Calculated properties

PBE+D3 run on Cu2In2S3Se in C2 finished: volume = 22 Å³ per atom
optB88-vdW run on SiGe in P3m1 finished: volume = 22 Å³ per atom
DFT-PBE run on Mg5Se2Te3 in Cm finished: volume = 31 Å³ per atom
DFT-PBEsol run on Li3Au in Fm-3m (remark: doubtful) finished: volume = 15 Å³ per atom [experiment: volume = 15.64 Å³/atom (diffraction)]
PET-MAD-S 1.6 (machine-learned potential) run on Pb5Se2Te3 in R3m (remark: doubtful: it relaxed to a cell whose proportions differ from the given one's by over 8%) finished: volume = 43 Å³ per atom
EAM (force field) run on PtAgCuAl in Pmmm, -0.5% uniaxial strain along [010] (remark: doubtful: it relaxed to a cell whose proportions differ from the given one's by over 8%) finished: volume = 15 Å³ per atom
DFT-PBE run on cubic perovskite strontium ferrate(IV) in Pm-3m finished: volume = 11 Å³ per atom
DFT-PBE run on GaAl5N6 in P31m, +2% biaxial strain in the (11-20) plane finished: volume = 11 Å³ per atom